Simulation summary

Al6NP3Sb2 (#156) (pressure: 6 GPa) was studied in r2SCAN, where its V/N equals 20 Å³/atom. CoPd (#156) (non-spin-polarized) was studied in PBEsol, where its V/N equals 12 Å³/atom. Within GFN1-xTB (tight binding), NbW2MoSe8 (Imm2) is found to have a V/N of 19 Å³/atom. Within r2SCAN, MgCu2Te2 (P-4m2) is found to have a V/N of 24 Å³/atom. La5Sn3 (#193) was studied in PET-OMat-S (machine-learned potential), where its V/N equals 34 Å³/atom. CuNaO (#139) (uniaxial strain ε = -1.5% along [100]) was studied in PBE, where its V/N equals 16 Å³/atom. Experimentally, unstrained CuNaO (I4/mmm) has a volume of 15.27 Å³/atom (diffraction). Within r2SCAN, rock-salt YAs (Fm-3m) is found to have a V/N of 25 Å³/atom. Experimentally, YAs (Fm-3m) has a volume of 24.21 Å³/atom (diffraction). epsilon-Cu3Sn (#59) (under biaxial strain of -2.4% in the (001) plane) was studied in PBEsol, where its V/N equals 14 Å³/atom. As measured, unstrained Cu3Sn (Pmmn) has a volume of 14.05 Å³/atom (diffraction). Within PBEsol, AuPdIn8 (C222) is found to have a V/N of 24 Å³/atom. GeS2SiZr2 (#115) was studied in PET-OMat-S (machine-learned potential), where its V/N equals 18 Å³/atom. CsCl-type AlIr (pressure: 6 GPa) was studied in PET-OMat-S (machine-learned potential), where its V/N equals 13 Å³/atom. Within PBE, Gd2NiAlO6 (P4/mmm) (at 4.5 GPa) is found to have a V/N of 10 Å³/atom. Within PBE, PdCrO2 (C2/m) (+3% uniaxial strain along [010]) is found to have a V/N of 12 Å³/atom. Within LDA, D022 TiAl3 (I4/mmm) (-1.6% uniaxial strain along [110]) is found to have a V/N of 15 Å³/atom. Within optB88-vdW, PbSi5C2Ge4 (Pm) (remark: doubtful: it relaxed to a cell whose proportions differ from the given one's by over 8%) is found to have a V/N of 20 Å³/atom. CdS6Zn5 (#156) (pressure: 1.5 GPa) was studied in r2SCAN, where its V/N equals 20 Å³/atom. Sr3ZrRuO7 (I4mm) (at 4 GPa) was studied in PBEsol (remark: doubtful: a missing or small moment may come from starting with too little spin, or none), where its V/N equals 13 Å³/atom. Within SevenNet-0 (machine-learned potential), ordered In0.5Ga1.5O3 (#8) (uniaxial strain ε = +1.5% along [010]) is found to have a V/N of 12 Å³/atom. Within WC, ordered PbS0.5Se0.5 (#25) (uniaxial strain ε = +0.5% along [010]) (remark: doubtful) is found to have a V/N of 28 Å³/atom. Within PET-OMat-S (machine-learned potential), TlCl (Cmcm) (-0.5% biaxial strain in the (100) plane) is found to have a V/N of 33 Å³/atom. As measured, unstrained TlCl (Pm-3m) has a volume of 29.68 Å³/atom (diffraction). HfMoN2 (#164) was studied in PBEsol, where its V/N equals 11 Å³/atom. Within PBEsol, cubic double perovskite O6Sr2WZn is found to have a V/N of 13 Å³/atom. In the lab, O6Sr2WZn (Fm-3m) shows a volume of 12.59 Å³/atom (diffraction). Within LDA, Ge3Si7 (Imm2) (at 6 GPa) is found to have a V/N of 19 Å³/atom. Within PET-OMat-S+D3(BJ) (machine-learned potential), Mg6S7Zn (#166) (uniaxial strain ε = -2% along [0001]) is found to have a V/N of 17 Å³/atom. Within PET-OMat-S (machine-learned potential), Mn (Fmmm) (at 5 GPa) is found to have a V/N of 11 Å³/atom. As measured, Mn (I-43m) at ambient pressure has a volume of 12.20 Å³/atom (diffraction). Within PET-OMat-S (machine-learned potential), WTiO4 (Cmmm) (remark: doubtful: it relaxed to a cell whose proportions differ from the given one's by over 8%) is found to have a V/N of 12 Å³/atom. Within MACE-MPA-0 (machine-learned potential), HfMoO4 (#7) is found to have a V/N of 12 Å³/atom. Ge2N8Si3Sn (#6) was studied in PET-OMat-S (machine-learned potential), where its V/N equals 12 Å³/atom. O6Pb2TiZr (#25) was studied in SevenNet-0 (machine-learned potential), where its V/N equals 14 Å³/atom. Within PBEsol, InN3Y2 (#15) is found to have a V/N of 14 Å³/atom. AlGaO6Sc2 (#146) (under biaxial strain of +1.2% in the (0001) plane) was studied in SevenNet-l3i5 (machine-learned potential), where its V/N equals 11 Å³/atom. w-BN (under biaxial strain of -1.2% in the (0001) plane) was studied in non-SCC DFTB (tight binding), where its V/N equals 6 Å³/atom. In the lab, unstrained BN (F-43m) shows a volume of 5.91 Å³/atom (diffraction).